rVV10 gives kosmochlor (NaCrSi2O6) a spin contribution to the Cr magnetic moment of 2.33 μB. Experiment gives it an ordered moment of 2.3 μB (for Cr).